- rhombohedral BaGdO2(10-17) surface (R-3m): r2SCAN+rVV10 γ_surf 0.8 J m-2
- eta′-Cu6Sn5(112) surface, slab: large: r2SCAN r²SCAN ΔE_ads(H) -0.10 eV, r²SCAN ΔE_ads(O) 0.82 eV, r²SCAN adsorption energy difference ΔE_H* − ΔE_O* -0.92 eV
- Mn2O(BO3) (P21/c): HSE06 highest magnetic moment on any atom 4.19 μB, μ_0M 0.00 T, FM stabilisation energy against the most favourable competing order -26 meV per magnetic atom
- orthorhombic HfMoAl(130) surface (Cmcm): r2SCAN workfunction 4.1 eV
- CuSeO3 (P-1): r2SCAN highest magnetic moment on any atom 0.67 μB, μ_0M 0.00 T, FM stabilisation energy against the most favourable competing order -17 meV per magnetic atom; vs experiment: CuSeO3 (P21/c): ordered moment = 0.73 μB (for Cu, the larger of two copper sites' moments, at 1.5 K, by neutron diffraction, on a powder and a single crystal); CuSeO3 (Pnma): saturation moment per atom = 0.16 μB (powder, SQUID magnetometry in 1 T)
- tetragonal Cu4O3(100) surface (I4_1/amd): r2SCAN γ_surf 1.0 J m-2
- rhombohedral Cu3TaTeSe3(10-11) surface (R3m): HSE06, as a correction to r2SCAN+rVV10 HSE06 E_vac − E_VBM at the most stable surface 4.86 eV, EA (HSE06) 2.76 eV
- orthorhombic MgPt5 (Cmmm), compare: elements: LDA LDA equilibrium volume 14.65 Å³ per atom, LDA formation energy -0.415 eV per atom
- rhombohedral YInSe3 (R3m): HSE06 calculated band-gap energy 1.5 eV
- příbramite (CuSbSe2): an optimally tuned hybrid (PBE-based, with a spin-orbit correction) calculated difference between the minimum direct gap and the fundamental gap with the optimally tuned hybrid functional 0.08 eV
- tetragonal Pt2NiSn (I4/mmm): r2SCAN B_0 205 GPa
- GaGeO3 (P-31m): a search for surface states (r2SCAN) (remark: may differ on a face or cut of like energy) surface band gap (semilocal DFT) 2.78 eV
- hexagonal Gd3Rh2Tl3(20-21) surface (P-62m): r2SCAN γ_surf 1.0 J m-2
- rhombohedral Ag2GeTeO6 (R3): r2SCAN magnetization M 0.0 μB/atom
- orthorhombic MgB7 (Imma), interstitial H (H_i): r2SCAN, against HSE06's band edges donor level below the CBM 0.15 eV, deepest defect energy level (above the VBM or below the CBM, whichever is closer) 0.15 eV, acceptor ionisation energy (E_A − E_V) 2.01 eV, H⁺ interstitial formation energy at the valence band edge -0.13 eV
- Fe2NiB (I-4), (110) surface: RPBE energy of hydrogen adsorption with the revised Perdew–Burke–Ernzerhof (RPBE) functional -0.472 eV
- trigonal PbNi2F6 (P-31m): r2SCAN+U calculated minimum vertical gap between the valence and conduction bands 4.66 eV
- orthorhombic Hf4GaN2 (Cmcm), F as a dilute alloying solute: r2SCAN solution energy of F on the N site -2.24 eV, heat of solution of fluorine on the nitrogen sublattice at the solubility limit 2.76 eV, volume change per F atom substituting for N 5.4 Å³
- tetragonal Ba11Sr4CdO16 (I4/mmm): r2SCAN0 ΔH_f -2.7 eV per atom
- tetragonal Ag8Mg15Al8GeTe32 (I-4): r2SCAN B_0 41 GPa
- MgHg3Te4 (P-43m): SCAN density 6.93 g/cm³, Fermi-level density of states 0.00 per eV per atom
- triclinic Ag18MnN6Se5O18 (P1): HSEsol V/N 14 Å³ per atom
- Y2GaGe (P21/m): r2SCAN density 5.72 g/cm³, energy above the lowest-energy combination of other phases 0 meV atom⁻¹, cohesive energy of the solid 4.65 eV per atom, Fermi-level density of states 0.54 per eV per atom
- HfVGe (P4/nmm): r2SCAN+rVV10 B_0 152 GPa